Computed values

* As1 P1 Si1 Zn1 (R3m), -3% biaxial strain in the (0001) plane, other dimensions held: DFT (PBE) average nearest-neighbor distance 2.317 Å, shortest As nearest-neighbour distance 2.286 Å, distance from As to its farthest first-shell neighbor 2.340 Å
* Br1 N1 Nb1, 2D sheet: RPBE (remark: doubtful) work function Φ 4.80 eV
* Al2 Cu1 Ni1 (P4/mmm), +1.2% biaxial strain in the (001) plane: PW91 (remark: without LO-TO splitting) highest optical phonon frequency at Γ 356 cm-1
* Si8 Ta1 W3 (Immm): PET-OMat-S (machine-learned potential) G_VRH 151.6 GPa, VRH Young's modulus 364.8 GPa
* InBi (indium monobismuthide) (Pm-3m): DFT (PBE) DOS near E_F (about ±0.2 eV) 0.579 states/eV per atom, Fermi-surface average of v_F 11.13 10⁵ m/s
* LaGaO3 (lanthanum gallium oxide) (Imma): HSE06 hybrid DFT computed lowest direct band-gap energy E_dir 5.024 eV; vs experimental value: LaGaO3 (Pnma): band gap = 4.4 eV
* L11 PdPt (R-3m), +3% shear strain between [11-20] and [0001]: EAM (force field) energy relative to the unstrained structure 2.304 meV atom⁻¹, shear stress component 1.655 GPa
* As2 Co1 Ni1 (P-3m1), -0.8% uniaxial strain along [11-20]: PET-MAD-S 1.6 (machine-learned potential) average volume per atom 13.7 A^3/atom
* Cr1 I6 Ti1 (R3): DFT-LDA largest single-site spin moment (m_max) 3.319 Bohr magnetons
* Hf1 O6 Ru1 Sn2 (P4/mmm): HSE06 hybrid DFT largest single-site spin moment (m_max) 1.400 Bohr magnetons
* ordered MoS1.5Se0.5 (Pmm2), +2.4% biaxial strain in the (010) plane: HSE06@PBE computed energy gap 0.89 eV; vs experimental value: MoS1.5Se0.5 (alloy, P63/mmc): optical gap = 1.79 eV (1 layer, photoluminescence)
* lanthanum zirconium oxide pyrochlore: DFT (PBE) average volume per atom 14.6 A^3/atom; vs experimental value: volume = 14.26 Å³/atom (diffraction)
* TiSi (titanium monosilicide) (Cmmm), -1% biaxial strain in the (010) plane: DFT (PBEsol) average volume per atom 14.1 A^3/atom
* Ag2 Co1 Cu1 (Pmm2), at 9 GPa: r2SCAN meta-GGA DOS near E_F (about ±0.2 eV) 0.372 states/eV per atom, Fermi-surface average of v_F 5.888 10⁵ m/s, near-E_F spin polarization -32.38 %, largest single-site spin moment (m_max) 1.970 Bohr magnetons
* Cu2 Pb1 Se4 Zr1 (Pm): PET-OMat-S (machine-learned potential) compression modulus 60 GPa
* CoPtPdNi (Cmmm), +1.5% uniaxial strain along [001]: SevenNet-l3i5 (machine-learned potential) energy relative to the unstrained structure 1.524 meV atom⁻¹, uniaxial tensile stress (negative in compression) 2.316 GPa